DFT (PBEsol) run on LiZr₃C₂ in P6₃/mmc finished: energy of formation = -0.59 eV per atom
DFT (PBEsol) run on NbNi3 in Pmmn finished: energy of formation = -0.33 eV per atom [experiment: formation enthalpy = -130 kJ/mol (give or take 0.049, by calorimetry)]